Calculated properties

ordered MnCo2Si0.5Ge0.5 in P4/mmm, no. 123 | SevenNet-0 (machine-learned potential) | atomic volume 11.4 Å3/atom
Au5Ni4 in C2/m, no. 12 | mBEEF | calculated energy gap 0.00 eV
MnGe in P2_13, no. 198, uniaxially strained by +3% along [001] | DFT-PBEsol | electronic density of states near the Fermi level (within about 0.2 eV) 0.628 states/eV per atom | near-E_F spin polarization 7.51 % | largest local spin magnetic moment μ_spin 2.036 μB | ΔE vs. the undeformed cell 7.778 meV/atom | uniaxial stress (+ tensile, − compressive) 6.534 GPa; vs experiment: MnGe (P213): ordered moment 1.81 μB (for Mn, in a model of a helix of constant moment, at 1.8 K, by neutron diffraction, on a powder)
Ti4C3O in Cmmm, no. 65 | DFT-PBEsol | formation enthalpy -1.43 eV/atom
Pd2In in C2/m, no. 12 | HISS | electronic density of states near the Fermi level (within about 0.2 eV) 0.224 states/eV per atom
C40 TaSi2 in P6422, +1.5% biaxial strain in the (0001) plane | DFT (LDA) | electronic density of states near the Fermi level (within about 0.2 eV) 0.345 states/eV per atom
W2S3Se in R3m, R3m order with 15% unlike pairs | HSE06+D3(BJ) | calculated minimum vertical band gap 1.416 eV
C4H4Cl2 in P-1, no. 2 | HSE06+D3 | calculated energy gap 3.68 eV
NbV3Se6Te2 in P3m1, no. 156 | optPBE-vdW | formation enthalpy -0.64 eV/atom
AgCu2GaTe4 in Pmm2, no. 25 | DFT (r2SCAN) | ρ_calc 6.143 g/cm3 | mean nearest-neighbour distance 2.572 Å
Ca3CuN2O in P4/mmm, no. 123 | DFT (LDA) | atomic volume 14.1 Å3/atom
Mo2Ge in P-31m, no. 162 | DFT (r2SCAN) | electronic density of states near the Fermi level (within about 0.2 eV) 0.479 states/eV per atom
CdI2-type NiO2, uniaxially strained by -0.8% along [1-100] | rVV10 (remark: doubtful: it relaxed to a cell whose proportions differ from the given one's by over 8%) | electron band mass 0.74 m₀
CsTmO2 in R-3m, no. 166 | DFT-PBEsol (remark: without LO-TO splitting) | maximum zone-center phonon frequency (no LO-TO splitting) 454 cm⁻¹
Ag6TeO6 in R-3 | SevenNet-0 (machine-learned potential) (remark: doubtful: it relaxed to a cell whose proportions differ from the given one's by over 8%) | bulk modulus 44 GPa
La3YSc2O9 in P3m1, no. 156 | hybrid DFT (HSE06) | calculated energy gap 5.05 eV